Y₄MoAl₃ in I4/mmm was studied in LDA, where its near-Fermi-level density of states (DOS, window half-width ≈ 0.2 eV) equals 0.776 states/eV per atom. Ti₂AuB₂ in Cmmm was studied in r2SCAN+SOC, where its near-Fermi-level density of states (DOS, window half-width ≈ 0.2 eV) equals 0.353 states/eV per atom. WNiB in Cmcm was studied in BEEF-vdW, where its near-Fermi-level density of states (DOS, window half-width ≈ 0.2 eV) equals 0.500 states/eV per atom. Within HSE06, TiNbNi2Zn2 in P-3m1 (+2% uniaxial strain along [1-100]) is found to have a near-Fermi-level density of states (DOS, window half-width ≈ 0.2 eV) of 0.361 states/eV per atom, an E(ε) − E(0) of 3.473 meV atom⁻¹ and a uniaxial stress σ (positive in tension) of 4.081 GPa. SnCSi in Imm2 was studied in r2SCAN, where its near-Fermi-level density of states (DOS, window half-width ≈ 0.2 eV) equals 0.179 states/eV per atom. L12 Fe3Ga in Pm-3m (+2% biaxial strain in the (001) plane) was studied in vdW-DF2, where its near-Fermi-level density of states (DOS, window half-width ≈ 0.2 eV) equals 0.533 states/eV per atom, its Fermi-surface average of v_F equals 2.667 10⁵ m/s, its electron spin polarization in an energy window around E_F equals -39.14 %, its max. atomic spin moment m_s equals 2.415 μ_B, its E(ε) − E(0) equals 2.327 meV atom⁻¹ and its mean in-plane stress σ_∥ (positive = tensile) equals 1.510 GPa. Experiment gives unstrained Fe3Ga (Fm-3m) an ordered moment of 2.18 μB (for Fe, 298 K, site D). Within LDA, AgCuZn₄ in P4/mmm is found to have a near-Fermi-level density of states (DOS, window half-width ≈ 0.2 eV) of 0.315 states/eV per atom. Within r2SCAN, Ti₃Mo₃RhCu in R3 is found to have a near-Fermi-level density of states (DOS, window half-width ≈ 0.2 eV) of 0.762 states/eV per atom. Within r2SCAN, TiSe2 in I41/amd is found to have a near-Fermi-level density of states (DOS, window half-width ≈ 0.2 eV) of 0.231 states/eV per atom. Within HSE06, NbTaW2Si2 in Fmm2 is found to have a near-Fermi-level density of states (DOS, window half-width ≈ 0.2 eV) of 0.547 states/eV per atom, a shear modulus (VRH average) of 121.0 GPa, an E_VRH of 314.4 GPa, a ν_VRH of 0.299, a speed of sound (longitudinal, polycrystalline) of 5.753 km s⁻¹ and a polycrystalline transverse sound velocity of 3.079 km s⁻¹. Within PBEsol, TiPdNiGa in F4̄3m is found to have a near-Fermi-level density of states (DOS, window half-width ≈ 0.2 eV) of 0.830 states/eV per atom, a Fermi-surface average of v_F of 2.805 10⁵ m/s, a shear modulus (VRH average) of 30.37 GPa, an E_VRH of 86.25 GPa, an elastic stiffness coefficient c11 of 188.6 GPa and an elastic stiffness coefficient c12 of 175.8 GPa. Within r2SCAN, TaPb₂CGe₂ in I4̄m2 is found to have a near-Fermi-level density of states (DOS, window half-width ≈ 0.2 eV) of 0.476 states/eV per atom. Within HSE06, AuCu₂Zn in I4/mmm is found to have a near-Fermi-level density of states (DOS, window half-width ≈ 0.2 eV) of 0.225 states/eV per atom and a Fermi-surface average of v_F of 14.66 10⁵ m/s. Within PBEsol, CdNbIr₂ in P4/mmm is found to have a near-Fermi-level density of states (DOS, window half-width ≈ 0.2 eV) of 0.705 states/eV per atom, a Fermi-surface average of v_F of 5.426 10⁵ m/s, a shear modulus (VRH average) of 74.78 GPa, an E_VRH of 199.7 GPa, an elastic stiffness coefficient c11 of 289.4 GPa and an elastic stiffness coefficient c12 of 128.6 GPa. FeB-type HfSi in Pnma was studied in r2SCAN-L, where its near-Fermi-level density of states (DOS, window half-width ≈ 0.2 eV) equals 0.219 states/eV per atom. Within PBEsol, La2PdCu in Fm-3m is found to have a near-Fermi-level density of states (DOS, window half-width ≈ 0.2 eV) of 1.003 states/eV per atom. Ta2Mo5 in I4/mmm was studied in HISS, where its near-Fermi-level density of states (DOS, window half-width ≈ 0.2 eV) equals 0.377 states/eV per atom. Hf₃Ru₂Ni in P4/mmm was studied in SOGGA, where its near-Fermi-level density of states (DOS, window half-width ≈ 0.2 eV) equals 0.671 states/eV per atom. Ga₄BP₄Sb in R3m (at 12 GPa) was studied in rev-vdW-DF2, where its near-Fermi-level density of states (DOS, window half-width ≈ 0.2 eV) equals 0.114 states/eV per atom. Within SCAN+rVV10, ZrRhAl₂ in P4/mmm is found to have a near-Fermi-level density of states (DOS, window half-width ≈ 0.2 eV) of 0.586 states/eV per atom and a Fermi-surface average of v_F of 4.557 10⁵ m/s. Within LDA, In₄NAs₃ in P3m1 (at 1.5 GPa) is found to have a near-Fermi-level density of states (DOS, window half-width ≈ 0.2 eV) of 0.102 states/eV per atom. Within r2SCAN, CrNi2 in Immm (on the lattice of MoNi2) is found to have a near-Fermi-level density of states (DOS, window half-width ≈ 0.2 eV) of 1.002 states/eV per atom and a Fermi-surface average of v_F of 2.659 10⁵ m/s. Within LDA, Fe3Ge in Pm-3m (-3% uniaxial strain along [111]) is found to have a near-Fermi-level density of states (DOS, window half-width ≈ 0.2 eV) of 1.296 states/eV per atom, a Fermi-surface average of v_F of 1.710 10⁵ m/s, an electron spin polarization in an energy window around E_F of -40.50 %, a max. atomic spin moment m_s of 1.802 μ_B, an E(ε) − E(0) of 7.943 meV atom⁻¹ and a uniaxial stress σ (positive in tension) of -7.352 GPa. Experimentally, unstrained Fe3Ge (Pm-3m) has an ordered moment of 2.2 μB (for Fe, magnetization and Mossbauer spectroscopy). Within AM05, MAX-phase Ta₂GaC (biaxial ε_∥ = -1.2%, (0001) plane) is found to have a near-Fermi-level density of states (DOS, window half-width ≈ 0.2 eV) of 0.362 states/eV per atom, an E(ε) − E(0) of 4.198 meV atom⁻¹ and a mean in-plane stress σ_∥ (positive = tensile) of -4.072 GPa. LuAg2 in I4/mmm was studied in HSE06, where its near-Fermi-level density of states (DOS, window half-width ≈ 0.2 eV) equals 0.317 states/eV per atom and its Fermi-surface average of v_F equals 7.293 10⁵ m/s. Within OFR2, Zr₃Pt₂LiZn₃ in P6̄2m is found to have a near-Fermi-level density of states (DOS, window half-width ≈ 0.2 eV) of 0.559 states/eV per atom. RhIr2 in I4/mmm was studied in HSE06, where its near-Fermi-level density of states (DOS, window half-width ≈ 0.2 eV) equals 0.735 states/eV per atom and its Fermi-surface average of v_F equals 7.652 10⁵ m/s. Within MS-PBEl, cuprostibite (Cu₂Sb) is found to have a near-Fermi-level density of states (DOS, window half-width ≈ 0.2 eV) of 0.281 states/eV per atom. V3Zn4 in P6/mmm was studied in PBEsol, where its near-Fermi-level density of states (DOS, window half-width ≈ 0.2 eV) equals 0.630 states/eV per atom. Within optB86b-vdW, CdNbAu2 in P4/mmm is found to have a near-Fermi-level density of states (DOS, window half-width ≈ 0.2 eV) of 0.625 states/eV per atom and a Fermi-surface average of v_F of 5.926 10⁵ m/s. Within LDA, WNb₄ in C2/m is found to have a near-Fermi-level density of states (DOS, window half-width ≈ 0.2 eV) of 1.206 states/eV per atom. Within HSE03, ZrTiNi in P4/nmm (in the ZrTiPd lattice) is found to have a near-Fermi-level density of states (DOS, window half-width ≈ 0.2 eV) of 0.829 states/eV per atom.